Crystal	Space group	System	Functional	Result	expt.
SnGe	Fm-3m	-	PBEsol	density of electronic states g(E) within roughly 0.2 eV on either side of the Fermi level 0.513 states/eV per atom; average electron speed at the Fermi level 13.58 10⁵ m/s	-
NbMoS4	P2/m	-	WC	density of electronic states g(E) within roughly 0.2 eV on either side of the Fermi level 0.508 states/eV per atom	-
hexagonal NiPt	P-6m2, #187	-	PBEsol	density of electronic states g(E) within roughly 0.2 eV on either side of the Fermi level 1.721 states/eV per atom; spin polarisation near the Fermi level -73.88 %; largest local spin magnetic moment μ_spin 0.777 μB; direction-averaged Drude plasma frequency 6.231 eV; Drude ħω_p (ab-plane component) 6.745 eV; Drude ħω_p (c-axis component) 5.049 eV	Ni0.5Pt0.5 (alloy, Fm-3m): ordered moment = 0.28 μB (for Ni, magnetic diffuse neutron scattering)
fcc metallic rhodium	-	-	optB88-vdW	density of electronic states g(E) within roughly 0.2 eV on either side of the Fermi level 1.347 states/eV per atom; average electron speed at the Fermi level 5.962 10⁵ m/s; arithmetic mean of the Voigt and Reuss shear moduli 150.7 GPa; modulus of elasticity (Hill average) 379.0 GPa; stiffness matrix element C11 413.6 GPa; stiffness matrix element C12 184.1 GPa	shear modulus = 149 GPa, Young's modulus = 386.4 GPa (fcc), C11 = 412.6 GPa (single crystal, 300 K), C12 = 194 GPa (single crystal)
hexagonal NbN (niobium(III) nitride)	P6_3mc, #186	pressurized to 3 GPa	PBE	density of electronic states g(E) within roughly 0.2 eV on either side of the Fermi level 0.299 states/eV per atom; average electron speed at the Fermi level 3.319 10⁵ m/s	-
TiTaN2O	Fmmm	-	SCAN	density of electronic states g(E) within roughly 0.2 eV on either side of the Fermi level 0.231 states/eV per atom; spin polarisation near the Fermi level 97.43 %; largest local spin magnetic moment μ_spin 0.910 μB	-
orthorhombic P (elemental phosphorus)	Cmce, #64	-	LDA	density of electronic states g(E) within roughly 0.2 eV on either side of the Fermi level 0.054 states/eV per atom	-
MnFe3	P4/mmm	-	PBEsol	density of electronic states g(E) within roughly 0.2 eV on either side of the Fermi level 1.022 states/eV per atom; average electron speed at the Fermi level 2.474 10⁵ m/s; spin polarisation near the Fermi level 42.14 %; largest local spin magnetic moment μ_spin 2.359 μB; energy relative to the P2/m phase -5.52 meV/atom	-
orthorhombic Au3Cd3AlAs	Pmm2, #25	-	PBE	density of electronic states g(E) within roughly 0.2 eV on either side of the Fermi level 0.288 states/eV per atom	-
cubic Ru2FeSn	Fm-3m, #225	+2.4% isotropic strain within the (001) plane	LAK	density of electronic states g(E) within roughly 0.2 eV on either side of the Fermi level 0.415 states/eV per atom; average electron speed at the Fermi level 5.217 10⁵ m/s; spin polarisation near the Fermi level -4.68 %; largest local spin magnetic moment μ_spin 3.375 μB	unstrained Ru2FeSn (Fm-3m): ordered moment = 3.16 μB (for Fe, 15 K, neutron powder diffraction)
Zr5Te2Se2	C2/m	-	PBEsol	density of electronic states g(E) within roughly 0.2 eV on either side of the Fermi level 0.589 states/eV per atom	-
HfSeTe	-	2D sheet, same cell size and shape as WSeTe	PBE	density of electronic states g(E) within roughly 0.2 eV on either side of the Fermi level 0.923 states/eV per atom	-
L12 PdCu3	-	starting from the Pm-3m structure	r²SCAN	density of electronic states g(E) within roughly 0.2 eV on either side of the Fermi level 0.344 states/eV per atom	-
orthorhombic Au2Ta2P3Cl3	Amm2, #38	-	PBEsol	density of electronic states g(E) within roughly 0.2 eV on either side of the Fermi level 0.379 states/eV per atom	-
trigonal Ga2AlN2Sb	P3m1, #156	-	WC	density of electronic states g(E) within roughly 0.2 eV on either side of the Fermi level 0.236 states/eV per atom	-
Ni3Sn2Bi2	Cm	-2% uniaxial strain along [100]	r²SCAN	density of electronic states g(E) within roughly 0.2 eV on either side of the Fermi level 0.471 states/eV per atom	-